Task: estimate the LDA result for ordered NbS0.5Se1.5 in P3m1.
Answer: theoretical VBM–CBM gap 0.00 eV

Q: What does vdW-DF-C09 give for ordered Sn0.25Si0.75 in R-3m (keeping the GeSi3 lattice)?
A: The theoretical VBM–CBM gap is 0.00 eV.

Q: What does DD-RSH-CAM give for Sr2CdO3 in P-3m1 (keeping the Ca2CdO3 lattice)?
A: The theoretical VBM–CBM gap is 5.53 eV.

Task: estimate the HSE06 result for InGa2Al2As5 in I-4m2 (uniaxial strain ε = -1.5% along [110]).
Answer: theoretical VBM–CBM gap 1.41 eV

Task: estimate the HSE06 result for Nb2Si in P63/mmc.
Answer: theoretical VBM–CBM gap 0.00 eV

Task: estimate the HSE06 result for D022 NbPd3 in I4/mmm (-1% biaxial strain parallel to (110)).
Answer: theoretical VBM–CBM gap 0.00 eV

Q: What does ωB97X give for Al3BP3As in Pmm2 (+0.5% biaxial strain in the (001) plane)?
A: The theoretical VBM–CBM gap is 5.99 eV.

Q: What does rVV10 give for GeBi4Te7 in P-3m1 (sheared by +4.5% between the [1-100] and [0001] axes)?
A: The theoretical VBM–CBM gap is 0.34 eV.
In experiments on unstrained GeBi4Te7 (P-3m1), the band gap is 0.22 eV (0 K, intrinsic conductivity against temperature).

Q: What does vdW-DF-C09 give for InAl2Ga2PAs4 in Cm?
A: The theoretical VBM–CBM gap is 0.99 eV.

Task: estimate the HSEsol result for LaTi3 in P-6m2.
Answer: theoretical VBM–CBM gap 0.00 eV

Task: estimate the HSEsol result for LuScTa2O8 in C2 (keeping the YLuTa2O8 lattice).
Answer: theoretical VBM–CBM gap 5.35 eV

Q: What does HSE06 give for BaY2S3 in P-3m1?
A: The theoretical VBM–CBM gap is 0.00 eV.

Task: estimate the HISS+SOC result for TlCdRhCl6 in P312 ((10-10)-plane biaxial strain: +1%, cell clamped out of plane).
Answer: theoretical VBM–CBM gap 3.93 eV

Task: estimate the PBEsol result for SrNiLiGa in R3m.
Answer: theoretical VBM–CBM gap 0.00 eV

Q: What does r2SCAN give for W2CuRh in Pmm2?
A: The theoretical VBM–CBM gap is 0.00 eV.

Task: estimate the HSE06 result for lutetium tantalate (LuTaO4) in I4_1/a (keeping the LuVO4 lattice).
Answer: theoretical VBM–CBM gap 6.13 eV

Task: estimate the HSE06 result for ordered BaS0.25Se0.75 in P4/mmm.
Answer: theoretical VBM–CBM gap 2.86 eV

Task: estimate the HSE06 result for PdSnSb in F-43m (keeping the NiSnSb lattice).
Answer: theoretical VBM–CBM gap 0.00 eV

Q: What does HSE06+D3 give for α-magnesium chloride in R-3m?
A: The theoretical VBM–CBM gap is 7.05 eV.
As measured, it has a band gap of 9.2 eV.

Q: What does HSE06 give for cubic ZrO2 in Fm-3m?
A: The theoretical VBM–CBM gap is 5.02 eV.
Experiment gives it a band gap of 5.8 eV (cubic fluorite, indirect).

Q: What does HSE06 give for Hg2Al3GaSe4 in Cm (remark: doubtful: the cells may differ in a second way, such as a distortion that only some of them made, so their differences needn't come from the stated change)?
A: The theoretical VBM–CBM gap is 1.73 eV.

Q: What does PBE0 give for Ga5PAs4 in I-4?
A: The theoretical VBM–CBM gap is 2.22 eV.
In the lab, Ga5PAs4 (alloy, F-43m) shows a band gap of 1.62 eV (300 K).

Task: estimate the DD-r2SCANH result for BaCdTiSe4 in P4/nbm.
Answer: theoretical VBM–CBM gap 3.07 eV

Task: estimate the HSE06+D3(BJ) result for Zr2SSeTe2 in P3m1 (uniaxial strain ε = +0.5% along [11-20]).
Answer: theoretical VBM–CBM gap 0.00 eV